r²SCAN run on SnGeTe4 (space group Cmc21) finished: ρ_calc = 5.873 g/cm³, mean NN distance = 2.768 angstrom, a = 4.196 angstrom, unit-cell parameter b = 15.89 angstrom, cell parameter along the c axis = 11.90 angstrom, Sn-site bond length averaged over the 8 nearest neighbours = 3.238 angstrom
PBEsol run on AuSbS2 (space group R3m) finished: ρ_calc = 7.100 g/cm³, mean NN distance = 2.546 angstrom, a = 4.022 angstrom, cell parameter along the c axis = 19.17 angstrom, average distance from the S site to the atoms in its nearest-neighbour shell = 2.860 angstrom
PBE run on ordered Hf0.5Ti0.5Ge (space group R-3m) finished: ρ_calc = 8.217 g/cm³, mean NN distance = 2.634 angstrom, a = 3.783 angstrom, cell parameter along the c axis = 18.17 angstrom, Ge-site bond length averaged over the 6 nearest neighbours = 2.659 angstrom
PBE run on Sc2ZrN2S2 (space group P-6m2) finished: ρ_calc = 3.783 g/cm³, mean NN distance = 2.366 angstrom, a = 3.499 angstrom, cell parameter along the c axis = 11.31 angstrom, Sc-site bond length averaged over the 6 nearest neighbours = 2.513 angstrom
r²SCAN run on Co3Nb2Ru (space group P63/mmc) finished: ρ_calc = 9.511 g/cm³, mean NN distance = 2.506 angstrom, a = 4.763 angstrom, cell parameter along the c axis = 8.240 angstrom, Ru-site bond length averaged over the 6 nearest neighbours = 2.501 angstrom
PBE run on InGaAl8P10 (space group Cm) finished: ρ_calc = 2.761 g/cm³, mean NN distance = 2.387 angstrom, a = 20.38 angstrom, unit-cell parameter b = 3.928 angstrom, cell parameter along the c axis = 11.09 angstrom, β (conventional cell) = 105.8 deg
PBE run on Al2LaLuO6 (space group Pmma), Pmma-type order, 33% pairs of dissimilar atoms finished: ρ_calc = 7.217 g/cm³, mean NN distance = 1.985 angstrom, a = 5.301 angstrom, unit-cell parameter b = 7.578 angstrom, cell parameter along the c axis = 5.313 angstrom
r²SCAN run on Rh2Sb (space group Fm-3m) finished: ρ_calc = 10.10 g/cm³, mean NN distance = 2.596 angstrom, a = 5.995 angstrom, Sb-site bond length averaged over the 8 nearest neighbours = 2.596 angstrom
PBE+D3(BJ) run on Ga2NP (space group P-6m2) finished: ρ_calc = 3.921 g/cm³, mean NN distance = 2.091 angstrom, a = 3.621 angstrom, cell parameter along the c axis = 6.878 angstrom, Ga-site bond length averaged over the 3 nearest neighbours = 2.091 angstrom
r²SCAN run on Ge2NbO6Zr (space group Amm2) finished: ρ_calc = 5.128 g/cm³, mean NN distance = 1.925 angstrom, a = 8.197 angstrom, unit-cell parameter b = 5.779 angstrom, cell parameter along the c axis = 5.816 angstrom, Nb-site bond length averaged over the 4 nearest neighbours = 2.011 angstrom
PBE run on pyrochlore lead pyrotantalate (space group Fd-3m) finished: ρ_calc = 9.322 g/cm³, mean NN distance = 2.106 angstrom, a = 10.82 angstrom, Pb-site bond length averaged over the 2 nearest neighbours = 2.342 angstrom
PBEsol run on ordered Hf0.75Zr0.25O2 (space group I-42m) finished: ρ_calc = 9.610 g/cm³, mean NN distance = 2.059 angstrom, a = 5.036 angstrom, cell parameter along the c axis = 10.29 angstrom, Zr-site bond length averaged over the 4 nearest neighbours = 2.076 angstrom
PBEsol run on MoGe2C3 (space group P63mc) finished: ρ_calc = 6.304 g/cm³, mean NN distance = 1.980 angstrom, a = 3.189 angstrom, cell parameter along the c axis = 16.59 angstrom, Ge-site bond length averaged over the 4 nearest neighbours = 1.972 angstrom
PBEsol run on GeSiN2O (space group P1), P1 order with 64% unlike pairs finished: ρ_calc = 3.728 g/cm³, mean NN distance = 1.707 angstrom, a = 5.650 angstrom, unit-cell parameter b = 7.311 angstrom, cell parameter along the c axis = 7.352 angstrom
PBE run on LiAlO2 (space group Cmmm) finished: ρ_calc = 2.555 g/cm³, mean NN distance = 1.823 angstrom, a = 7.468 angstrom, unit-cell parameter b = 7.610 angstrom, cell parameter along the c axis = 3.016 angstrom, Al-site bond length averaged over the 4 nearest neighbours = 1.797 angstrom; vs experiment: LiAlO2 (phase not stated): density 2.55 g/cm³
PBEsol run on orthorhombic lanthanum scandate finished: ρ_calc = 5.875 g/cm³, mean NN distance = 2.147 angstrom, a = 5.773 angstrom, unit-cell parameter b = 8.047 angstrom, cell parameter along the c axis = 5.642 angstrom, Sc-site bond length averaged over the 6 nearest neighbours = 2.099 angstrom; vs experiment: density 5.786 g/cm³ (perovskite, from unit-cell volume), a = 5.794, b = 8.095, c = 5.678 Å (295 K, on the paper's own axes)
PBE run on Ca3In2N4 (space group C2/c) finished: ρ_calc = 4.649 g/cm³, mean NN distance = 2.267 angstrom, a = 11.02 angstrom, unit-cell parameter b = 8.762 angstrom, cell parameter along the c axis = 6.006 angstrom, β (conventional cell) = 90.32 deg
PBEsol run on AlAs2Ga2Sb (space group I-4m2) finished: ρ_calc = 4.917 g/cm³, mean NN distance = 2.501 angstrom, a = 4.128 angstrom, cell parameter along the c axis = 17.36 angstrom, Sb-site bond length averaged over the 4 nearest neighbours = 2.602 angstrom
PBE run on PdCo (space group P-3m1) finished: ρ_calc = 10.31 g/cm³, mean NN distance = 2.528 angstrom, a = 2.684 angstrom, cell parameter along the c axis = 8.543 angstrom, Co-site bond length averaged over the 12 nearest neighbours = 2.606 angstrom
PBE run on O6SiSnZr (space group P2) finished: ρ_calc = 2.984 g/cm³, mean NN distance = 1.775 angstrom, a = 5.632 angstrom, unit-cell parameter b = 6.387 angstrom, cell parameter along the c axis = 5.778 angstrom, β (conventional cell) = 116.6 deg
PBE run on Ag2Al3Cu3 (space group P-6m2) finished: ρ_calc = 6.405 g/cm³, mean NN distance = 2.527 angstrom, a = 4.313 angstrom, cell parameter along the c axis = 7.841 angstrom, Ag-site bond length averaged over the 11 nearest neighbours = 2.689 angstrom
PBEsol run on La4Pb3 (space group I-43d) finished: ρ_calc = 8.401 g/cm³, mean NN distance = 3.250 angstrom, a = 9.764 angstrom, Pb-site bond length averaged over the 8 nearest neighbours = 3.383 angstrom; vs experiment: a = 9.819 Å (diffraction)
PBEsol run on AgCoCuNb (space group Pmmm) finished: ρ_calc = 9.679 g/cm³, mean NN distance = 2.521 angstrom, a = 3.066 angstrom, unit-cell parameter b = 4.003 angstrom, cell parameter along the c axis = 4.519 angstrom, Cu-site bond length averaged over the 12 nearest neighbours = 2.757 angstrom
PBEsol run on ScInN2 (space group P3m1) finished: ρ_calc = 5.274 g/cm³, mean NN distance = 2.111 angstrom, a = 3.535 angstrom, cell parameter along the c axis = 5.463 angstrom, In-site bond length averaged over the 4 nearest neighbours = 2.157 angstrom